tetragonal FeCo₂Ni (P4/mmm, no. 123)
functional: LDA
volume: 10.1 Å³/atom

cubic Fe₃GaB (Pm3̄m, no. 221), in the ferromagnetic phase
functional: PBEsol
volume: 10.8 Å³/atom

luzonite-type In₀.₂₅Ga₀.₇₅As
functional: PBE
volume: 25.3 Å³/atom

Al3P2As (Imm2)
functional: PBE
volume: 21.8 Å³/atom

orthorhombic TiVSi₄ (Amm2, no. 38)
functional: PBEsol
volume: 13.3 Å³/atom

tetragonal ZnNb₂Se₆ (P4₂/mnm, no. 136)
functional: PET-OMat-S (machine-learned potential)
volume: 24.2 Å³/atom

hexagonal ordered Ge₁.₅Si₁.₅N₄ (P6̄, no. 174), under biaxial strain of -0.75% in the (0001) plane
functional: PBEsol
volume: 11.4 Å³/atom

rhombohedral RbNiP₃O₉ (R3, no. 146)
functional: MACE-MPA-0 (machine-learned potential)
volume: 15.7 Å³/atom

trigonal CdZn₂S₂Se (P3m1, no. 156), under biaxial strain of -1.2% in the (0001) plane
functional: PBEsol
volume: 21.6 Å³/atom

rhombohedral Sc₄In₃N₇ (R3̄m, no. 166), ordering with R3̄m symmetry, 43% of pairs unlike
functional: vdW-DF
volume: 12.6 Å³/atom

Mo6PtAl (Pm-3)
functional: MACE-MPA-0 (machine-learned potential)
volume: 15.7 Å³/atom

Ru2Cu (I4/mcm)
functional: PBE
volume: 13.5 Å³/atom

wurtzite InAs
functional: PET-MAD-S 1.6 (machine-learned potential)
volume: 28.4 Å³/atom
expt.: InAs (F-43m): volume = 27.79 Å³/atom (diffraction)

monoclinic HfTi₂Ni₂Si₃ (Pm, no. 6), under biaxial strain of +3% in the (001) plane
functional: PBEsol
volume: 14.3 Å³/atom

HAsSe3 (R-3)
functional: PBE+D3(BJ)
volume: 17.8 Å³/atom

ZrV3N4 (Pm-3m)
functional: r2SCAN
volume: 9.6 Å³/atom

monoclinic Bi₂Sb₂STe₅ (Pm, no. 6), +4.5% axial strain in the [100] direction
functional: PBE+D3(BJ)
volume: 31.6 Å³/atom

trigonal ordered Cd₀.₈Hg₀.₂Se (P3m1, no. 156), ordering with P3m1 symmetry, 20% of pairs unlike
functional: r2SCAN
volume: 29.1 Å³/atom

trigonal In₂AlAs₃ (P3m1, no. 156)
functional: PET-OMAD-S (machine-learned potential)
volume: 26.4 Å³/atom

rock-salt WC
functional: PBEsol
volume: 10.3 Å³/atom
expt.: WC (P-6m2): volume = 10.32 Å³/atom (diffraction)

B2 CuTi
functional: RPBE
volume: 15.1 Å³/atom
expt.: CuTi (P4/mmm): volume = 14.08 Å³/atom (diffraction)

alpha-SrSi₂
functional: r2SCAN
volume: 23.3 Å³/atom
expt.: volume = 23.04 Å³/atom (diffraction)

hexagonal Cd₂ZnTe₃ (P6₃mc, no. 186)
functional: MACE-MPA-0 (machine-learned potential)
volume: 34.4 Å³/atom

YInN2 (I41/amd)
functional: PBE
volume: 14.0 Å³/atom